First-principles data

Ni2Co3Pd (space group P-6m2), -1% biaxial strain in the (11-20) plane; GGA-PBEsol; lowest optical phonon at the zone centre (negative if imaginary) 74.38 cm⁻¹
GaAl2B2P5 (space group R3m, rhombohedral); PET-OMat-S (machine-learned potential); lowest optical phonon at the zone centre (negative if imaginary) 70.39 cm⁻¹
AlB2-type CrB2 (space group P6/mmm), +1.5% shear strain between [1-100] and [11-20]; HSE; lowest optical phonon at the zone centre (negative if imaginary) 424.6 cm⁻¹
LaAg2GeSi (space group I4mm, tetragonal); r²SCAN; lowest optical phonon at the zone centre (negative if imaginary) 77.90 cm⁻¹
ZnPt5 (space group C2/m, monoclinic); PET-MAD-S 1.6 (machine-learned potential); lowest optical phonon at the zone centre (negative if imaginary) 56.08 cm⁻¹
BaSnO3 (space group R-3, rhombohedral); GGA-PBEsol; lowest optical phonon at the zone centre (negative if imaginary) 99.96 cm⁻¹; mean electronic relative permittivity 4.125; long-wavelength refractive index (mean over directions) 2.031; birefringence (extraordinary less ordinary index) -0.078; vs observed: BaSnO3 (cubic perovskite, Pm-3m): electronic permittivity 4.3 (single crystal, 300 K, spectroscopic ellipsometry), refractive index 1.92 (single crystal, at 1800 nm)
Au2In2Sb (space group P-3m1), -4.5% uniaxial strain along [11-20], other dimensions held; GGA-PBEsol; lowest optical phonon at the zone centre (negative if imaginary) 55.70 cm⁻¹
MgZnO2 (space group R3m, rhombohedral), (0001)-plane biaxial strain: +2%; GGA-PBEsol; lowest optical phonon at the zone centre (negative if imaginary) 121.1 cm⁻¹; mean lattice thermal conductivity at 300 K 37.27 W/(m K); lattice thermal conductivity across the c axis at 300 K 43.07 W/(m K); lattice thermal conductivity along the c axis at 300 K 25.69 W/(m K); mean lattice thermal conductivity at 300 K with a single isotope of each element 40.09 W/(m K)